Calculated properties

Q: What does HSE06 give for a ZnTlLiSe<sub>2</sub>(110) slab (space group #12) (11.6 Å film)?
A: The electron affinity is 3.27 eV.

Q: What does PBEsol give for ordered Y<sub>3</sub>Ag<sub>2</sub>Al<sub>0.5</sub>Ga<sub>0.5</sub> (space group #12)?
A: The density of states within about 0.4 eV of the Fermi level is 0.848 states/eV per atom, the shear modulus (Hill average) is 29.99 GPa, the Young's modulus (Hill average) is 79.25 GPa, the highest zone-centre vibration of the computed cell is 241.1 cm⁻¹, the energy of mixing from Y3Ag2Al and Y3Ag2Ga in the P-3m1 structure is 0.322 meV/atom and the Poisson's ratio (Hill average) is 0.322.

Task: estimate the PET-OMat-S (machine-learned potential) result for ordered CdSn<sub>0.5</sub>Si<sub>0.5</sub>As<sub>2</sub> (space group #82).
Answer: formation energy -0.12 eV/atom

Q: What does PET-OMat-S (machine-learned potential) give for nickel pyrovanadate (space group #12)?
A: The volume is 12.3 Å³/atom.
Experimentally, Ni2V2O7 (P21/c) has a volume of 11.33 Å³/atom (diffraction).

Q: What does LDA give for Na5Co2S4Br (space group Imm2)?
A: The largest spin moment on one atom is 1.767 μB.

Task: estimate the HSE06+D3(BJ) result for a substitutional chlorine impurity at the sulfur site (Cl<sub>S</sub>) (site 1 of 2) in ordered PtSSe<sub>0.5</sub>Te<sub>0.5</sub> (space group #11) (1 in 8) (remark: doubtful: it includes the strain energy of another functional's geometry).
Answer: substitution energy 0.72 eV

Q: What does PBEsol give for Ni<sub>6</sub>Co<sub>6</sub>La<sub>6</sub>As<sub>11</sub>P (space group #21)?
A: The density of states within about 0.4 eV of the Fermi level is 0.607 states/eV per atom.

Task: estimate the LDA result for the neutral tantalum vacancy (V<sub>Ta</sub>) (site 2 of 2) in ordered Ta<sub>0.75</sub>Nb<sub>0.25</sub>Co<sub>3</sub> (space group #65) (32-atom cell).
Answer: density of states within about 0.4 eV of the Fermi level 1.367 states/eV per atom, spin polarisation near the Fermi level -13.39 %, net spin moment of the cell 6.243 μB and largest spin moment on one atom 0.426 μB

Q: What does LDA give for a Bi<sub>2</sub>La<sub>3</sub>Te(100) slab (space group #71) (9.2 Å film)?
A: The density of states within about 0.2 eV of the Fermi level is 0.556 states/eV per atom.

Task: estimate the LDA result for ZnCd<sub>2</sub>S<sub>2</sub>Te (space group #8) (remark: doubtful: it includes the strain energy of another functional's geometry).
Answer: formation energy -0.57 eV/atom

Task: estimate the r2SCAN result for the (11-20) surface of KBrF6 (space group R-3m) (3.8 Å film).
Answer: electron affinity 4.50 eV

Task: estimate the HSE06 result for an AlMg<sub>3</sub>Sr<sub>4</sub>(110) slab (space group #123) (5.7 Å film).
Answer: density of states within about 0.2 eV of the Fermi level 0.750 states/eV per atom

Q: What does LDA give for Fe3Al (space group Fm-3m)?
A: The density of states within about 0.4 eV of the Fermi level is 1.187 states/eV per atom, the spin polarisation near the Fermi level is -3.63 % and the largest spin moment on one atom is 2.185 μB.
As measured, it has an ordered moment of 2.14 μB (for Fe, Fe I site).

Task: estimate the LDA result for Al<sub>3</sub>GaN<sub>3</sub>Sb (space group #156).
Answer: calculated band gap 0.00 eV

Task: estimate the PBEsol result for the neutral aluminum vacancy (V<sub>Al</sub>) (next to 9 Al, 1 Fe and 1 Mn) in Al<sub>12</sub>FeMn (space group #38) (28-atom cell, from the pure elements).
Answer: formation energy 1.54 eV

Q: What does HSE06 give for a substitutional aluminum impurity at the silicon site (Al<sub>Si</sub>) in Ni<sub>2</sub>TiSi<sub>2</sub> (space group #139) (25% Al)?
A: The density of states within about 0.4 eV of the Fermi level is 0.522 states/eV per atom.

Task: estimate the optB88-vdW result for WNbS<sub>2</sub>Se<sub>2</sub> (space group #156).
Answer: density of states within about 0.4 eV of the Fermi level 0.391 states/eV per atom

Task: estimate the r2SCAN result for an ordered AlP<sub>0.4</sub>As<sub>0.2</sub>Sb<sub>0.4</sub>(11-20) slab (space group #160) (6.1 Å film).
Answer: calculated smallest direct gap 0.329 eV

Q: What does PBEsol give for an Ag<sub>3</sub>Te(10-11) slab (space group #194) (10.6 Å film)?
A: The work function is 4.55 eV.

Task: estimate the r2SCAN result for Zn2MnPN4 (space group Fmm2).
Answer: lattice constant a 6.325 Å, lattice constant b 6.327 Å and lattice constant c 8.540 Å

Q: What does HSE06 give for a CoAuIn<sub>2</sub>Sb<sub>2</sub>(11-20) slab (space group #166) (6.7 Å film) (remark: doubtful: it includes the strain energy of another functional's geometry)?
A: The surface energy is 0.68 J/m2.

Q: What does HSE06 give for Cd<sub>2</sub>K<sub>2</sub>SSe<sub>2</sub> (space group #12)?
A: The calculated band gap is 2.33 eV.

Q: What does HSE06+D3(BJ) give for a substitutional bromine impurity at the tellurium site (Br<sub>Te</sub>) (site 1 of 2) in SnHf<sub>4</sub>Se<sub>8</sub>Te<sub>2</sub> (space group #156) (1 in 6)?
A: The density of states within about 0.4 eV of the Fermi level is 0.136 states/eV per atom.

Task: estimate the SCAN+rVV10 result for a NbK<sub>2</sub>Cl<sub>2</sub>Br<sub>4</sub>(110) slab (space group #12) (11.7 Å film) (remark: doubtful: it includes the strain energy of another functional's geometry).
Answer: surface energy 0.14 J/m2